- ZrSnN2 in R3m: HSE06 computed bandgap energy 1.72 eV
- CuS2 in Pa-3: HSE06 computed bandgap energy 0.00 eV [measured: band gap = 0 eV (a metal, no gap)]
- CuScSe$_{2}$ in C2/m, #12: r2SCAN computed bandgap energy 0.77 eV
- tetragonal LaC$_{2}$: rev-vdW-DF2 computed bandgap energy 0.00 eV [measured: band gap = 0 eV (a metal, no gap)]
- CaHg2Sb2 in I41/amd: G0W0 with spin-orbit coupling computed bandgap energy 0.88 eV
- CaTa$_{3}$ON$_{5}$ in Iba2, #45: HSE06 computed bandgap energy 1.13 eV
- Ca$_{2}$SiO$_{3}$(CN$_{2}$) in P$\bar{6}$2m, #189: PBE0 computed bandgap energy 5.82 eV
- PbPtSe$_{3}$ in P2$_{1}$/m, #11: HSE06 computed bandgap energy 0.00 eV
- LaHS in P6$_{3}$/mmc, #194: HSE06 computed bandgap energy 3.15 eV
- CaZn2As2 in P-3m1: r2SCAN computed bandgap energy 0.87 eV
- Sr$_{3}$SnO$_{4}$ in I$\bar{4}$3m, #217: HSE06 computed bandgap energy 2.53 eV
- Hf$_{3}$WN$_{6}$ in Ia$\bar{3}$, #206: HSE06 computed bandgap energy 1.96 eV
- CdAlAsSe in R3m: HSE06 computed bandgap energy 1.94 eV
- CdI2-type HfSe$_{2}$: HSE06 computed bandgap energy 0.94 eV [measured: band gap = 1.13 eV (1T octahedral layered)]
- SnBi4Sb4Se in I4: r2SCAN+rVV10 computed bandgap energy 0.00 eV
- NaNO in P2$_{1}$/c, #14: HSE06 computed bandgap energy 4.88 eV
- Lu$_{2}$PdSi$_{3}$ in Pmma, #51: r2SCAN computed bandgap energy 0.00 eV
- ZnNi$_{2}$O$_{3}$ in P$\bar{3}$m1, #164: HSE06 computed bandgap energy 3.75 eV
- HgZn$_{2}$Se$_{3}$ in I$\bar{4}$m2, #119: HSE06 computed bandgap energy 1.31 eV
- Cr$_{3}$GeB$_{4}$ in Pmmm, #47: PBEsol computed bandgap energy 0.00 eV
- MnFeNi$_{2}$B$_{4}$ in Pmm2, #25: r2SCAN computed bandgap energy 0.00 eV
- K$_{3}$LiSi$_{4}$ in Pnma, #62: HSE06 computed bandgap energy 2.15 eV
- TeO$_{2}$ in I4$_{1}$md, #109: HSE06 computed bandgap energy 4.31 eV [measured: TeO2 (P41212): optical gap = 3.5 eV]
- delafossite CuCoO2 in R-3m: r2SCANh computed bandgap energy 2.04 eV